DFT results

Crystal  Symmetry  Method  Atomic volume [Å^3/atom]  experimental value
Sc2SeS2  Fddd  r2SCAN+rVV10  22  -
Pb4Sb3  R-3m  r2SCAN+rVV10  32  -
La3GaSeBr2  P4/mmm  r2SCAN+rVV10  32  -
Co2MnGe  P4/mmm  r²SCAN  12  -
Bi7PdSb24S48  P1  r2SCAN+rVV10  25  -
AgSbTe  Pnma  r2SCANh  33  -
ZnSiAsP  I2_12_12_1  r²SCAN  20  -
CdZn2Te3  Imm2  r2SCAN+rVV10  30  -
BiRhS  P2_13  HSE06  19  -
Ni  Fm-3m  r2SCAN+rVV10  10  volume 10.94 Å³/atom (293 K, diffraction)
AlRu2O6  P321  r²SCAN  10  -
CoNiAs2  P-3m1  GGA-PBEsol  14  -
Mg2(PO4)Cl  Pna2_1  r2SCAN+rVV10  13  -
Ba24Si7O36(AsO4)  I-4m2  r2SCAN0  17  -
TaNi9Sb2  P4/mmm  r²SCAN  12  -
luzonite-type In0.25Ga0.75As  -  r2SCAN+rVV10  24  -
Ag2MgSnSe4  I-4  r²SCAN  27  -
ordered In0.5Al0.5Bi  I-42d  r2SCAN+rVV10  35  -
Pu2Ir3Ga  R-3m  r²SCAN  18  -
Ag6Au5  C2/m  r2SCAN+rVV10  18  -
AgZn2BO4  I-42m  HSE06  10  -
HfTi2N3  Immm  GGA-PBEsol  10  -
AuPN2  Fdd2  r²SCAN  11  -
MgCd11Zn4Se16  I-42m  r2SCAN+rVV10  27  -